orthorhombic KSCN in No. 57 | r2SCAN | static relative permittivity 5.6 [measured: static permittivity 7.9 (295 K, dielectric measurement at 2 MHz)]
monoclinic BaMgB2O5 in C2 | r2SCAN+rVV10 | static relative permittivity 7.4
Ba2ZnF6 in I4/mmm | r2SCAN | static relative permittivity 15.4
monoclinic KBSe$_2$ in No. 15 | r2SCAN+rVV10 | static relative permittivity 8.5
monoclinic Ba$_2$NdGaO$_5$ in No. 4 | r2SCAN | static relative permittivity 22.3
tetragonal BiOI | r2SCAN+rVV10 | static relative permittivity 54.9
KSnAs in R3m | HSE06+D3 | static relative permittivity 10.7
monoclinic Nb$_2$TeO$_7$ in No. 14 | r2SCAN+D4 | static relative permittivity 37.6
trigonal Ge$_2$SiO$_6$ in No. 162 | r2SCAN | static relative permittivity 13.8
ilmenite-type NaNbO3 in R-3 | r2SCAN | static relative permittivity 14.1 [measured: NaNbO3 (Pbcm): static permittivity 209 (approximate value)]
BaSn3I8 in R-3m | r2SCAN+rVV10 | static relative permittivity 29.5
monoclinic Hf$_2$ClF$_7$ in No. 6 | r2SCAN+rVV10 | static relative permittivity 5.9